halite (NaCl) was studied in LDA, where its formation energy per atom equals -2.1 eV atom⁻¹. In the lab, it shows a formation enthalpy of -410.9 kJ/mol, or -2.129 eV/atom (rock salt (B1), 298 K). Within PBE, B₃BiAsSb in No. 156 is found to have a calculated VBM–CBM gap of 0.4 eV. Within r²SCAN, Mo₂Nb in No. 164 (+3.6% (0001) biaxial strain, out-of-plane dimension fixed) is found to have an electronic DOS in a window of about ±0.2 eV centered on the Fermi energy of 0.541 states/eV per atom, a mean Fermi velocity ⟨v_F⟩ of 7.154 10⁵ m/s, a strain energy of 61.84 meV per atom and a mean biaxial stress (tension positive) of 15.90 GPa. Within PBEsol, PbZrGeSiO₈ in No. 3 is found to have a crystal density of 6.843 g/cm³, an average nearest-neighbor distance of 1.886 angstrom, an a-axis lattice constant of 4.533 angstrom, a unit-cell parameter b of 5.610 angstrom, a c of 5.031 angstrom and a conventional unit-cell parameter β of 90.82 deg. Within HSE06, stannite-type SnCdCu₂Se₄ (under uniaxial strain of +3% in the [110] direction, other dimensions fixed) is found to have a calculated VBM–CBM gap of 0.5 eV. Measurements on unstrained SnCdCu2Se4 (I-42m) find a band gap of 0.96 eV. AgAuO₈Br₂ in No. 160 was studied in LDA, where its atomic volume equals 24 Å3/atom. WTiO₅ in No. 25 was studied in PBEsol, where its atomic volume equals 13 Å3/atom. SnGe3S4 in Cmmm was studied in PET-OMAD-S (machine-learned potential), where its shear modulus (VRH average) equals 32.19 GPa and its E_VRH equals 83.10 GPa.